Formula; Symmetry; System; Method; Remark; Volume [Å³ per atom]; experimental value
YHg; Fm-3m; -; DFT-PBEsol; -; 27.7; YHg (Pm-3m): volume 24.96 Å³/atom (diffraction)
ZrO2; Fm-3m; -; DFT (LDA); -; 10.5; volume 10.99 Å³/atom (diffraction)
Cu2H2OS; Pm; -; PBE+U; doubtful: it relaxed to a cell whose proportions differ from the given one's by over 8%; 11.9; -
Sn3SSe2; P-3m1; -; vdW-DF-C09; -; 26.4; -
SbVSe4; P-6m2; (0001) biaxial strain, ε = +1%; PBE+D3(BJ); -; 22.5; -
HfZr3SSe7; P3m1; -; PBE+D3(BJ); -; 24.0; -
PdSe; P4_2/m; (001) biaxial strain, ε = +1.5%; PET-OMAD-S (machine-learned potential); -; 19.7; unstrained PdSe (P42/mbc): volume 19.50 Å³/atom (153 K, diffraction)
NbTiMoN3; Amm2; +1.6% biaxial strain in the (001) plane; DFT-PBEsol; -; 10.2; -